Calculated properties

| compound | symmetry | case | method | remark | result | experiment |
|---|---|---|---|---|---|---|
| GeSi₇ | #1 | - | HSE06@PBE | - | calculated widest gap in the density of states around E_F 1.164 eV; calculated E_gap (HOMO-LUMO) 1.164 eV | - |
| stishovite (SiO2) | P42/mnm | Ga substituting for Si, 1 in 8 | r2SCAN | - | calculated widest gap in the density of states around E_F 6.072 eV; calculated E_gap (HOMO-LUMO) 0.000 eV | undoped SiO2 (P42/mnm): optical gap = 8.75 eV (single crystal, 290 K, optical absorption threshold) |
| Y₂InN₃ | #71 | point defect Va_In×, 30-atom cell | WC | doubtful: the moment doesn't fit the electron count, so bands are partly filled on this k-mesh | calculated widest gap in the density of states around E_F 1.037 eV; calculated E_gap (HOMO-LUMO) 0.000 eV | - |
| tungsten disulfide | - | 2D form | PBEsol | - | calculated widest gap in the density of states around E_F 1.939 eV; calculated E_gap (HOMO-LUMO) 1.939 eV | - |
| InAl₃P₄ | #121 | - | r2SCAN+rVV10 | - | calculated widest gap in the density of states around E_F 1.955 eV; calculated E_gap (HOMO-LUMO) 1.955 eV | - |
| chalcopyrite-type zinc germanium phosphide | - | point defect Va_Zn×, 40-atom cell | r2SCAN+D3(BJ)-ATM | doubtful: the moment doesn't fit the electron count, so bands are partly filled on this k-mesh | calculated widest gap in the density of states around E_F 1.229 eV; calculated E_gap (HOMO-LUMO) 0.000 eV | undoped ZnGeP2 (I-42d): band gap = 2.0 eV (single crystal, absorption edge and electroreflectance) |
| 4H-tin disulfide | - | - | r2SCAN | - | calculated widest gap in the density of states around E_F 1.380 eV; calculated E_gap (HOMO-LUMO) 1.380 eV | band gap = 2.22 eV (4-layer polytype, optical absorption) |
| Mo2Se3Te | P3m1 | neutral Te interstitial, 24-atom cell | HSE06 | doubtful: the cells may differ in a second way, such as a distortion that only some of them made, so their differences needn't come from the stated change | calculated widest gap in the density of states around E_F 0.203 eV; calculated E_gap (HOMO-LUMO) 0.203 eV | Mo2Se3Te (alloy, P63/mmc): optical gap = 1.42 eV (1 layer, photoluminescence peak) |
| NaSi₂N₃ | #8 | point defect Va_Na×, 36-atom cell | r2SCAN+D4 | - | calculated widest gap in the density of states around E_F 4.917 eV; calculated E_gap (HOMO-LUMO) 0.000 eV | - |
| Ge₅SiN₈ | #82 | point defect Al_Ge (site 1 of 2), 1 in 10 | PBEsol | doubtful: the moment doesn't fit the electron count, so bands are partly filled on this k-mesh | calculated widest gap in the density of states around E_F 2.244 eV; calculated E_gap (HOMO-LUMO) 0.000 eV | - |
| Ge₃SiO₈ | #5 | - | HSE06@PBE | - | calculated widest gap in the density of states around E_F 5.494 eV; calculated E_gap (HOMO-LUMO) 5.494 eV | - |
| PbTi₂SnO₆ | #99 | point defect F_O (1-fold site), 16.7% F | HSEsol | doubtful | calculated widest gap in the density of states around E_F 1.465 eV | - |